First-principles data

crystal & space group & system & theory & remark & result & lab value \\
\hline
Cd2Pb2SeTe3 & R3m & - & DFT (r2SCAN) & - & ρ 5.849 g/cc; mean distance to the closest neighbouring atom 2.880 Å; cell parameter a 4.631 Å; unit cell dimension c 50.49 Å; mean Pb-site bond distance (CN = 4) 3.090 Å & - \\
RuSi2 & No. 140 & on the lattice of CoSi2 & DFT (PBEsol) & without LO-TO splitting & highest-frequency Γ mode without LO–TO splitting 544 cm^-1 & - \\
AuYOS & No. 67 & - & DFT (LDA) & - & atomic volume 16.7 Å³ per atom & - \\
ZrSe2Br2 & No. 12 & - & HSE06+D3 & - & theoretical min. direct gap 2.089 eV & - \\
PbPdF6 & No. 166 & - & GW (G0W0@r2SCAN) & - & theoretical band gap 4.28 eV & - \\
InCuCa2 & No. 123 & - & PET-OMat-S (machine-learned potential) & without LO-TO splitting & highest-frequency Γ mode without LO–TO splitting 167 cm^-1 & - \\
Ni3Sr & No. 166 & - & DFT (r2SCAN) & - & c13 20.38 GPa; c33 137.0 GPa; c44 13.34 GPa; Hill-averaged Poisson ratio 0.304 & - \\
AuBa2Sb & No. 166 & - & DD-RSH-CAM & - & theoretical band gap 0.87 eV & - \\
AgRuLa2C & No. 123 & - & DFT (PBEsol) & - & atomic volume 21.6 Å³ per atom & - \\
chalcopyrite-type CuPN2 & - & +0.75% uniaxial strain along [110] & DFT (PBEsol) & - & energy relative to the unstrained structure 0.421 meV atom⁻¹; applied uniaxial stress (σ > 0 for tension) 2.044 GPa & - \\
TaWTiC3 & No. 156 & - & DFT (r2SCAN) & - & heat of formation -0.59 eV atom⁻¹ & - \\
NiIr5 & No. 123 & -2% biaxial strain in the (110) plane & DFT (r2SCAN) & without LO-TO splitting & highest-frequency Γ mode without LO–TO splitting 277 cm^-1 & - \\
TaHfCS & No. 187 & - & hybrid DFT (HSE06) & - & DOS within ~0.2 eV of EF 0.280 states/eV per atom & - \\
AlAgMo3Nb3 & No. 146 & - & hybrid DFT (HSE06) & - & heat of formation 0.06 eV atom⁻¹ & - \\
ZrHfCoFeMn2Si4 & No. 3 & - & DFT (PBEsol) & - & B0 189 GPa & - \\
As2SSe2 & R-3m & +1.5% biaxial strain in the (0001) plane & HSE06+D3(BJ) & - & atomic volume 21.0 Å³ per atom & - \\
Ti5NbC6 & No. 164 & -1.5% uniaxial strain along [0001] & PET-MAD-S 1.6 (machine-learned potential) & - & atomic volume 10.3 Å³ per atom & - \\
PbRbI3 & No. 140 & - & PET-OMat-S (machine-learned potential) & - & heat of formation -1.11 eV atom⁻¹ & - \\
Nb3HfP4 & No. 221 & - & DFT (PBEsol) & - & B0 175 GPa & - \\
SnPbSTe & No. 11 & - & PBE0-1/3+SOC & - & atomic volume 30.5 Å³ per atom & - \\
InAu2AsS4 & P1 & at 6 GPa & hybrid DFT (HSE06) & - & theoretical min. direct gap 1.302 eV & - \\
ZnAl2Se3S & Cm & - & DFT (r2SCAN) & - & theoretical band gap 2.66 eV & - \\
hexagonal close-packed Ti & - & +1% uniaxial strain along [11-20], other dimensions held & hybrid DFT (HSE06) & - & min. optical phonon freq. at Γ (imag. as negative) 36.19 cm^-1 & - \\
AgCuTlInSe4 & I-4 & - & DFT (r2SCAN) & - & atomic volume 26.8 Å³ per atom & - \\
Nb2HfC & No. 65 & - & DFT (r2SCAN) & - & atomic volume 16.1 Å³ per atom & - \\
wolframite-type NbScO4 & - & - & DD-r2SCANH & - & theoretical band gap 5.61 eV & optical gap 4.8 eV (from a fit with excitons, not a Tauc plot, at room temperature, by diffuse reflectance, on a powder) \\
GaSc2P & No. 63 & +1% biaxial strain in the (001) plane & DFT (r2SCAN) & - & cell parameter a 3.896 Å; unit-cell edge length b 21.25 Å; unit cell dimension c 3.806 Å; ρ 4.019 g/cc; mean distance to the closest neighbouring atom 2.567 Å; shortest Ga nearest-neighbour distance 2.518 Å & - \\
In2ZnSiO6 & No. 146 & - & DFT (PBEsol) & - & ε(0) 16.0 & - \\
ZnSc2O4 & No. 160 & - & DFT (r2SCAN) & - & atomic volume 12.3 Å³ per atom & - \\
Mg2PtZn & P4/mmm & - & DFT (PBEsol) & - & min. optical phonon freq. at Γ (imag. as negative) 65.82 cm^-1 & - \\
Co2MnVTa2 & No. 12 & - & DFT (r2SCAN) & doubtful & heat of formation -0.18 eV atom⁻¹ & - \\
Ag4ScY & No. 12 & +1.5% biaxial strain in the (010) plane & DFT (r2SCAN) & - & DOS within ~0.2 eV of EF 0.391 states/eV per atom; energy relative to the unstrained structure 3.099 meV atom⁻¹; mean in-plane normal stress in the tension-positive convention 1.665 GPa & - \\